DFT results

At the PBEsol+U+SOC level, a Bi substitutional on vanadium (site 2 of 3) in Ba5V5O14 (P-3m1) (on 1 of 5 sublattice sites) shows a density of states within about 0.4 eV of the Fermi level of 0.142 states/eV per atom, a net spin moment of the cell of 2.53 μB, a largest spin moment on one atom of 1.639 μB and a largest orbital moment on one atom, in size of 0.158 μB.
According to hybrid DFT (HSE06), a Fe substitutional on Ni in TaNi4Cu (F-43m) (on 1 of 16 sublattice sites) has a density of states within about 0.4 eV of the Fermi level of 0.399 states/eV per atom, a spin polarisation near the Fermi level of -6.42 %, a net spin moment of the cell of 8.996 μB and a largest spin moment on one atom of 3.231 μB.
At the DFT (PBEsol) level, a Pt substitutional on Ag (next to 8 Ag, 2 Al and 2 In) in ordered Ag3In0.5Al0.5 (P4/mmm) (on 1 of 24 sublattice sites) shows a density of states within about 0.4 eV of the Fermi level of 0.317 states/eV per atom.
At the vdW-DF-C09 level, neutral antisite W on the Ta sublattice (3-fold site) in Ta2NbWC3 (R3m) (28-atom simulation cell) shows a density of states within about 0.4 eV of the Fermi level of 0.379 states/eV per atom.
According to DFT (PBEsol), neutral antisite Pb on the Zr sublattice (17-fold site) in Zr5Pb3O (P63/mcm) (36-atom simulation cell) has a density of states within about 0.4 eV of the Fermi level of 0.528 states/eV per atom.
At the DFT (PBEsol) level, Bi substituting for Si (4-fold site) in Sr2Pd4ZnSi3 (P-4m2) (1 in 12) shows a density of states within about 0.4 eV of the Fermi level of 0.497 states/eV per atom.
At the r2SCAN+D3(BJ) level, GeP (R-3m) shows a density of states within about 0.4 eV of the Fermi level of 0.046 states/eV per atom.
According to DFT (r2SCAN), a Ta substitutional on Hf in HfRh3Ge2 (P63/mmc) (on 1 of 6 sublattice sites) has a density of states within about 0.4 eV of the Fermi level of 0.322 states/eV per atom.
At the DFT (PBEsol) level, neutral antisite Hf on the Zr sublattice in HfZrCTe (P-3m1) (32-atom simulation cell) shows a density of states within about 0.4 eV of the Fermi level of 0.253 states/eV per atom.
According to BEEF-vdW, NpB2C (R-3m) has a density of states within about 0.4 eV of the Fermi level of 1.061 states/eV per atom, a spin polarisation near the Fermi level of 75.12 % and a largest spin moment on one atom of 3.326 μB. When it is measured, the ordered moment is 1.05 μB (for Np, 4 K, 237Np Mössbauer spectroscopy).
At the DFT (r2SCAN) level, a Ti substitutional on Zr (site 2 of 2) in Hf2Zr3CrN6 (P-3m1) (on 1 of 9 sublattice sites) shows a density of states within about 0.4 eV of the Fermi level of 0.289 states/eV per atom, a spin polarisation near the Fermi level of -16.47 %, a net spin moment of the cell of 5.551 μB and a largest spin moment on one atom of 2.209 μB.
At the DFT (PBEsol) level, an O substitutional on N (site 1 of 7) in Ta3Nb4N7 (Amm2) (dopant: O, 7.14%) shows a density of states within about 0.4 eV of the Fermi level of 0.138 states/eV per atom.
At the DFT (PBEsol) level, a neutral Zn-site vacancy (site 4 of 5) in Y2AuZn7 (P-4m2) (30-atom simulation cell) shows a density of states within about 0.4 eV of the Fermi level of 0.534 states/eV per atom.
According to hybrid DFT (HSE06), BaCu2Ga5 (C2/m) has a density of states within about 0.4 eV of the Fermi level of 0.273 states/eV per atom.
At the DFT (PBEsol) level, Ta5Pt3 (Cmmm) shows a density of states within about 0.4 eV of the Fermi level of 0.760 states/eV per atom.
According to hybrid DFT (HSE06), a Zr substitutional on Ir in L10 NbIr (on 1 of 16 sublattice sites) has a density of states within about 0.4 eV of the Fermi level of 0.531 states/eV per atom.